NiBiSe [P2_13], (001)-oriented surface, 9.2 Å thick film by HISS -> calculated electronic band gap 0.00 eV
RuNi4Al5 [C2/m], (110)-oriented surface, 7.7 Å thick film by WC (remark: doubtful: it includes the strain energy of another functional's geometry) -> surface energy γ 2.22 J m⁻²
Ga2TeSe [P6_3mc], nanosheet, 2-layer stack by r²SCAN+D3(BJ) (remark: doubtful) -> ionization potential 5.72 eV
KBiS2 [P-3m1], (11-20)-oriented surface, 8.1 Å thick film by optB86b-vdW -> ionization potential 4.65 eV
Cu2GeSe3 [Cc] by HSE -> V/N 21.8 Å³ per atom [expt.: volume = 21.48 Å³/atom (293 K, diffraction)]
LaYOs4 [F-43m], Lu substituting for Y, 1 in 4 by BLYP (remark: doubtful: it includes the strain energy of another functional's geometry) -> substitution energy 0.07 eV
stannite Cu2ZnGeS4 [I-42m], Te substituting for Cu, 1 in 8 by r²SCAN -> calculated ε(lowest unoccupied) − ε(highest occupied) 0.000 eV
W2Mo2S2Te5Se [Cm] by vdW-DF-C09 -> conduction-band effective mass 0.63 m0
Sc3Ni2Ga [P4/mmm], (101)-oriented surface, 12.0 Å thick film by optB86b-vdW -> work function Φ 3.82 eV
CaPt2 [P6_3/mmc], B_{i} (q = 0) defect, 36-site supercell by DFT-LDA -> mean density of states in a window of roughly ±0.4 eV centred on E_F 0.530 states/eV per atom
Hg2Zn3Se4Te [R3m], (010)-oriented surface, 6.3 Å thick film by r²SCAN -> ionization potential 5.65 eV
In7NP6 [Cm] by PBE0+SOC -> calculated largest energy gap near the Fermi level 1.118 eV, calculated ε(lowest unoccupied) − ε(highest occupied) 1.118 eV
La2W3O12 [C2/c], Cu_{W} defect (4-fold site), 1 out of 6 by HSE -> lattice parameter a 8.117 angstrom, b-axis length 11.78 angstrom, lattice parameter c 11.47 angstrom, mean dopant–neighbour distance over the 4 closest atoms 2.041 angstrom, volume change per atom 0.407 %
Pt5InGe [P4/mmm], Cu_{Pt} defect (12-fold site), 1 out of 20 by SOGGA -> mean density of states in a window of roughly ±0.4 eV centred on E_F 0.392 states/eV per atom
Mg6AuBi2 [P-62m], (10-10) surface, 6.6 Å film by HISS (remark: doubtful: it includes the strain energy of another functional's geometry) -> surface energy γ 0.53 J m⁻²
Cu2ZnSnS4 [I-4], Ni_{Zn} defect, 1 out of 4 by r²SCAN -> cell spin magnetic moment 2 Bohr magnetons, largest single-site spin moment (m_max) 1.119 Bohr magnetons
Ta2Re5 [C2/m] by HSE -> calculated electronic band gap 0.00 eV
Pt2Pd [I4/mmm], (110)-oriented surface, 7.8 Å thick film by MS-B86bl -> mean density of states in a window of roughly ±0.2 eV centred on E_F 1.691 states/eV per atom
TiIrCuAl [F-43m], (110)-oriented surface, 4.3 Å thick film by GGA-PBEsol -> work function Φ 4.36 eV
YZn2Ga2 [P4/nmm], (100)-oriented surface, 6.1 Å thick film by r²SCAN (remark: doubtful: the cells may differ in a second way, such as a distortion that only some of them made, so their differences needn't come from the stated change) -> mean density of states in a window of roughly ±0.2 eV centred on E_F 0.301 states/eV per atom
Ta3W3Mo2 [P-1], Mo_{Ta} (q = 0) defect (next to 2 Mo and 6 W), 32 atoms per supercell, pure elements as reference by r²SCAN -> defect formation enthalpy ΔH_f 0.14 eV
FeB-type TiB, (110)-oriented surface, 5.4 Å thick film by r²SCAN -> work function Φ 3.83 eV
LaRuPbSi [P21/m] by HSE -> calculated electronic band gap 0.00 eV
Ba2Mg6Ge3 [P31m], Sn substituting for Ge, 1 in 9 by r²SCAN -> substitution energy -0.01 eV